First-principles data

Measurements on unstrained HfSiO4 (I41/amd) find a thermal conductivity of 13.3 W/(m K) (polycrystal, 97.6% dense, 303 K, laser flash and hot disk). With PET-MAD-S 1.6 (machine-learned potential), we obtain for zircon-type HfSiO4 (strained +1.5% in shear between [110] and [001]) a lattice thermal conductivity (κxx + κyy + κzz)/3 at 300 K of 20.26 W/(m K), a 300 K lattice thermal conductivity (LTC) transverse to the c axis of 18.55 W/(m K), a κph ∥ c at 300 K of 23.68 W/(m K) and a mean κ_lat of the monoisotopic crystal at T = 300 K of 20.41 W/(m K).